{"compound": "monoclinic FeNiI4", "space_group": "P21/m, no. 11", "method": "rVV10", "cell volume per atom [Å³ per atom]": 31}
{"compound": "orthorhombic HInO2", "space_group": "Pmn21, no. 31", "method": "r²SCAN", "cell volume per atom [Å³ per atom]": 10, "observed": "volume 9.80 Å³/atom (diffraction)"}